At the HSE level, Heusler TiCo2Al [Fm-3m] (remark: doubtful) shows an electronic density of states near the Fermi level (within about 0.4 eV) of 0.276 states/eV per atom and a largest single-site spin moment (m_max) of 1.124 μ_B. When TiCo2Al (Fm-3m) is measured, the ordered moment is 0.35 μB (for Co).